Task: estimate the DFT (PBE) result for an Au3In(100) slab in Pmmn (9.4 Å thick film).
Answer: WF 4.7 eV

Q: What does DFT (r2SCAN) give for an Ag2Cu2Al(110) slab in I4mm (4.2 Å thick film)?
A: The WF is 4.6 eV.

Q: What does DFT (PBEsol) give for the (010) surface of LiBC5 in Amm2 (3.8 Å film)?
A: The WF is 5.7 eV.

Task: estimate the DFT (PBE) result for a CoNiAs2(001) slab in Pnnm (7.2 Å thick film).
Answer: WF 5.0 eV

Q: What does DFT (PBEsol) give for a CuCrS2(11-20) slab in R3m (5.2 Å thick film)?
A: The WF is 5.0 eV.

Task: estimate the DFT (PBEsol) result for the (001) surface of rock-salt ScBi in Fm-3m (8.9 Å film).
Answer: WF 4.1 eV

Q: What does DFT (PBE) give for a pyrite-type PdAs2(001) slab (9.1 Å thick film)?
A: The WF is 4.9 eV.

Task: estimate the DFT-LDA result for a ScVGe4(110) slab in F222 (4.4 Å thick film).
Answer: WF 4.3 eV

Q: What does DFT-LDA give for a face-centered cubic Au(111) slab (7.0 Å thick film)?
A: The WF is 5.6 eV.
In experiments on the (111) surface of Au (Fm-3m), the work function is 5.503 eV (fcc, (111) face, 30 K, laser ARPES).

Q: What does WC give for the (100) surface of In in I4/mmm (10.1 Å film)?
A: The WF is 3.9 eV.
In the lab, In (tetragonal, I4/mmm) shows a work function of 4.12 eV.

Q: What does DFT (PBE) give for a CoAl(10-10) slab in R-3m (5.5 Å thick film)?
A: The WF is 4.2 eV.

Q: What does rSCAN give for a WMoSi4(100) slab in Cmmm (9.0 Å thick film)?
A: The WF is 4.4 eV.

Q: What does PBE+D3(BJ) give for a sheet of PTaC2 in P3m1 (1 layer) (remark: doubtful)?
A: The WF is 5.8 eV.

Q: What does DFT (PBE) give for a VNiSi(110) slab in F-43m (9.7 Å thick film)?
A: The WF is 4.7 eV.

Q: What does DFT (PBE) give for a ZrTiSi2(100) slab in Pmn2_1 (3.7 Å thick film)?
A: The WF is 4.0 eV.

Task: estimate the DFT (PBE) result for a CaF2-type CoSi2(111) slab (15.3 Å thick film).
Answer: WF 5.1 eV
In experiments on CoSi2 (Fm-3m), the work function is 4.4 eV.

Task: estimate the DFT (r2SCAN) result for the (10-10) surface of Ag3In in P-3m1 (10.4 Å film).
Answer: WF 4.1 eV

Q: What does DFT (PBE) give for a HfNb2Zr3C3N3(10-10) slab in P31m (9.5 Å thick film)?
A: The WF is 3.5 eV.

Task: estimate the rev-vdW-DF2 result for a γ-TiCu(001) slab (5.8 Å thick film).
Answer: WF 3.8 eV

Task: estimate the rev-vdW-DF2 result for a Ni3Al4(110) slab in C2/m (10.8 Å thick film).
Answer: WF 4.5 eV

Q: What does DFT (r2SCAN) give for a WMo3C4(100) slab in Imm2 (4.3 Å thick film)?
A: The WF is 4.3 eV.

Q: What does DFT (PBE) give for a PtInGa(110) slab in F-43m (11.1 Å thick film)?
A: The WF is 4.3 eV.

Q: What does PW91 give for a B2 ScRu(110) slab in Pm-3m (13.6 Å thick film)?
A: The WF is 4.1 eV.

Task: estimate the DFT (PBE) result for a LuAuGe(11-20) slab in P6_3mc (4.3 Å thick film).
Answer: WF 3.9 eV